At the PET-MAD-S 1.6 (machine-learned potential) level, matlockite (PbFCl) in P4/nmm shows a volume of 20.5 Å³ per atom. In experiments on PbFCl (P4/nmm), the volume is 20.40 Å³/atom (diffraction). At the PBEsol level, Fe13Sn3 in Pm-3m (at 10 GPa) shows a density of states within about 0.4 eV of the Fermi level of 0.903 states/eV per atom, a spin polarisation near the Fermi level of -18.19 % and a largest spin moment on one atom of 2.542 μB. According to PBEsol, Mn2IrCo in C2/m (+2% biaxial strain in the (001) plane) (remark: not the ground state) has a volume of 11.6 Å³ per atom. According to r2SCAN, Cd4Zn2SSe5 in P3m1 (-1.5% biaxial strain parallel to (0001), zero out-of-plane strain) has a mean distance to the nearest neighbour of 2.507 Å, a shortest distance from Zn to its first shell of neighbours of 2.433 Å and a longest distance from Zn to its first shell of neighbours of 2.492 Å. At the MACE-MPA-0 (machine-learned potential) level, Nb2Co3Ag in R-3m (uniaxial strain ε = -1.5% along [1-100]) shows an energy relative to the unstrained cell of 1.760 meV/atom and a uniaxial stress, positive in tension of -2.693 GPa. According to LDA, Ge8S3Se3Te2 in Pm has a hole mass (harmonic mean over directions) of 0.310 m_e. At the PBEsol level, GdIrSi3 in I4mm shows a volume of 17.0 Å³ per atom. According to PBEsol, Si3C in R3m (at 15 GPa) has a density of states within about 0.2 eV of the Fermi level of 0.252 states/eV per atom and a mean Fermi velocity of 9.591 10⁵ m/s. At the PBE level, ordered Mg0.2Zn0.8S in R3m shows a mean electron mass of 0.18 electron masses. According to RPBE, NiAs2Se6 in P-31m has a volume of 23.2 Å³ per atom. At the PBEsol level, TaNb2CN2 in Immm (+3% (001) biaxial strain) shows a lattice constant a of 3.212 Å, a lattice constant b of 4.530 Å, a lattice constant c of 9.143 Å, a density of 10.16 g/cm³, a mean distance to the nearest neighbour of 2.187 Å and a shortest distance from Ta to its first shell of neighbours of 2.192 Å. At the PET-OMat-S (machine-learned potential) level, Mg5Zn3SSe7 in R3m shows an elastic constant C44 of 15.66 GPa. At the r2SCAN level, ordered ZnSe0.8Te0.2 in I-4m2 ([110], [001] shear strain component = +1.5%) shows a calculated band gap of 1.57 eV. According to PBE, a 2D slab of SnSe (biaxial in-plane strain ε = -2%) has a mean electron mass of 0.11 electron masses. At the PBE level, WMoRh6 in P-6m2 shows an energy of formation of -0.27 eV per atom. According to GFN1-xTB (tight binding), ZrSi5N8 in I-4 has a bulk modulus of 194 GPa. At the LDA level, GaAl5P3Sb3 in Cm (uniaxial strain ε = -1% along [010]) shows an energy relative to the unstrained cell of 0.732 meV/atom and a uniaxial stress, positive in tension of -0.958 GPa. At the revTPSS level, Ru3Co5 in Pmm2 shows a net moment of 0.86 μB per atom. According to GW (G₀W₀@PBE), halite (NaCl) has a calculated smallest direct gap of 8.163 eV. Experiment gives NaCl (Fm-3m) a band gap of 8.72 eV (from Wannier series limit, n=1 and 2 lines, optical exciton series). According to BLYP, MnCoS in P-43m has a calculated band gap of 0.00 eV. According to PBE, ReCoGe2 in P21 (at the lattice parameters of ReCoSi2) has a density of states within about 0.2 eV of the Fermi level of 0.419 states/eV per atom. At the RPBE level, Rb4CuSbBr3 in P-6m2 shows a volume of 50.1 Å³ per atom. At the PET-OMAD-S (machine-learned potential) level, ordered Ta0.25Nb0.75Sb in Pmm2 shows a lowest optical phonon at the zone centre (negative if imaginary) of 51.09 cm⁻¹. According to PET-OMat-S (machine-learned potential), CsPtGe3 in I4mm has a bulk modulus of 30 GPa.